Calculated properties

| Compound | Symmetry | Case | observed | Theory | Remark | Result |
|---|---|---|---|---|---|---|
| HgMgTe$_{4}$Zn$_{2}$ | P3m1, No. 156 | -3% biaxial strain in the (0001) plane, other dimensions held | - | PET-OMat-S (machine-learned potential) | - | E$_{strain}$ 17.16 meV/atom; average of the two in-plane principal stresses (tension taken as positive) -2.975 GPa |
| Mo$_{6}$NbTa | P4/mmm, No. 123 | - | - | PET-OMat-S (machine-learned potential) | without LO-TO splitting | highest optical phonon frequency at Γ 252 cm-1 |
| Ga$_{2}$GeMn$_{2}$ | P$\bar{3}$m1, No. 164 | - | - | PBEsol | without LO-TO splitting | highest optical phonon frequency at Γ 295 cm-1 |
| BiTe$_{2}$Tl | R3m, No. 160 | - | - | RS-DDH+SOC | - | calculated energy band gap 0.2 eV |
| As$_{2}$CsF$_{8}$Rb | C2, No. 5 | - | - | LDA | doubtful | hole effective mass (harmonic mean over directions) 5.338 m₀ |
| Pt2Mo-type MoNi$_{2}$ | - | -4.5% biaxial strain in the (001) plane | - | r2SCAN-L | - | electronic DOS in a window of about ±0.2 eV centered on the Fermi energy 0.660 states/eV per atom; average electron speed at the Fermi level 4.010 10⁵ m/s; E$_{strain}$ 68.51 meV/atom; average of the two in-plane principal stresses (tension taken as positive) -19.59 GPa |
| As$_{2}$CdK$_{4}$ | R$\bar{3}$m, No. 166 | - | - | PBEsol | - | Debye temperature Θ$_{D}$ from the average sound velocity 170.5 K |
| RhPdAs | F-43m | on the lattice of RhNiAs | - | r²SCAN | - | electronic DOS in a window of about ±0.2 eV centered on the Fermi energy 0.506 states/eV per atom; average electron speed at the Fermi level 4.841 10⁵ m/s; directionally averaged bare plasma frequency 5.661 eV; bulk resistivity × MFP, directional mean 11.45 10⁻¹⁶ Ω m² |
| VAu3 | P4/mmm | on the lattice of NbAu3 | - | mBEEF | - | electronic DOS in a window of about ±0.2 eV centered on the Fermi energy 0.859 states/eV per atom; average electron speed at the Fermi level 3.898 10⁵ m/s |
| Cl$_{2}$F$_{2}$InK | P4/mmm, No. 123 | - | - | HSE06 | - | optical absorption threshold at 10 per micron 6.223 eV; reflectivity at 589 nm 4.665 %; 589 nm refractive index 1.551; extinction coefficient at 589 nm 0.000; 193 nm refractive index 1.770; extinction coefficient at 193 nm 0.177 |
| CdHgTe$_{2}$ | Pmm2, No. 25 | - | - | MACE-MPA-0 (machine-learned potential) | - | V/N 37 Å³ per atom |
| Al$_{3}$AsInSb$_{3}$ | R3m, No. 160 | - | - | HSE06 | - | electron band mass 0.10 m₀ |
| LaIrSiO | P4/nmm | - | - | MACE-MPA-0 (machine-learned potential) | - | single-crystal elastic constant C44 30.26 GPa; VRH Poisson's ratio 0.363; v$_{L}$ (polycrystal) 4.765 km/s; v$_{t}$ (polycrystal) 2.208 km/s; Debye temperature Θ$_{D}$ from the average sound velocity 288.6 K |
| Al4SiC4 | P63mc | +2.25% uniaxial strain along [11-20] | unstrained Al4SiC4 (hexagonal wurtzite-type Al4SiC4, P63mc): smallest direct gap = 3.2 eV (phase modulated spectroscopic ellipsometry) | r2SCAN+D3(BJ)-ATM | - | calculated E$_{g}$^dir 2.113 eV |
| GaLaSe$_{2}$ | R$\bar{3}$m, No. 166 | - | - | PET-OMat-S (machine-learned potential) | - | V/N 30 Å³ per atom |
| AtCl3 | Cmc21 | +5.4% shear strain between [100] and [001] | - | r2SCAN+D3(BJ) | without LO-TO splitting | highest optical phonon frequency at Γ 319 cm-1 |
| N$_{3}$Ti$_{2}$V$_{2}$ | C2/m, No. 12 | - | - | MACE-MPA-0 (machine-learned potential) | - | V/N 10 Å³ per atom |
| CdPbSn$_{2}$Te$_{4}$ | P2/m, No. 10 | - | - | PET-OMAD-S (machine-learned potential) | - | bulk modulus 43 GPa |
| N$_{2}$NaNb | R$\bar{3}$m, No. 166 | - | - | PBEsol | - | modulus of rigidity (Hill average) 99.41 GPa; VRH-averaged elastic modulus E 241.2 GPa; single-crystal elastic constant C11 413.3 GPa; single-crystal elastic constant C12 82.98 GPa; single-crystal elastic constant C13 39.48 GPa |
| PSi | P$\bar{3}$m1, No. 164 | -2% biaxial strain in the (0001) plane | unstrained PSi (Cmc21): band gap = 1.71 eV | LDA | - | calculated E$_{g}$^dir 1.945 eV |
| In4NSb3 | R3m | - | - | PBEsol | - | V/N 29 Å³ per atom |
| Ga$_{5}$P$_{2}$Sb$_{3}$ | R3m, No. 160 | - | GaP0.40Sb0.60 (alloy, zinc blende, F-43m): band gap = 1.04 eV (film, 300 K, spectroscopic ellipsometry) | GAM | - | calculated energy band gap 0.0 eV |
| STe$_{3}$Zn$_{4}$ | P3m1, No. 156 | - | - | r2SCAN+D3(BJ) | - | electron band mass 0.18 m₀ |
| AlNi | P2$_{1}$3, No. 198 | - | - | r²SCAN | without LO-TO splitting | highest optical phonon frequency at Γ 402 cm-1 |
| KScTe$_{2}$ | P$\bar{3}$m1, No. 164 | on the lattice of ScAgTe2 | - | mBJ | - | calculated energy band gap 1.1 eV |
| cubic double perovskite Ba$_{2}$MgO$_{6}$Re | - | - | volume = 13.21 Å³/atom (diffraction) | PBEsol | - | V/N 13 Å³ per atom |
| As$_{2}$GaN$_{2}$Sb$_{3}$ | Cmm2, No. 35 | - | - | PBEsol | without LO-TO splitting | highest optical phonon frequency at Γ 540 cm-1 |
| Al$_{3}$IrY$_{3}$Zn$_{2}$ | P$\bar{6}$2m, No. 189 | - | - | TM | doubtful: it includes the strain energy of another functional's geometry | enthalpy of formation -0.6 eV atom⁻¹ |
| LaPtSn | P-6m2 | - | - | PBEsol | - | electronic DOS in a window of about ±0.4 eV centered on the Fermi energy 0.553 states/eV per atom; maximum zone-centre phonon frequency ω$_{max}$ of the modelled cell 188.8 cm-1 |
| AgO$_{2}$Sr | P4/mmm, No. 123 | +0.8% uniaxial strain along [001] | - | LDA | - | electronic DOS in a window of about ±0.2 eV centered on the Fermi energy 0.162 states/eV per atom; average electron speed at the Fermi level 7.964 10⁵ m/s; E$_{strain}$ 0.436 meV/atom; uniaxial stress σ (positive in tension) 1.215 GPa |
| VMo3Ru4 | P-6m2 | - | - | HSE06 | - | calculated energy band gap 0.0 eV |
| Mo$_{2}$SSe$_{7}$W$_{2}$ | Cm, No. 8 | -1% uniaxial strain along [001] | - | HSE06+D3(BJ) | - | calculated E$_{g}$^dir 1.577 eV |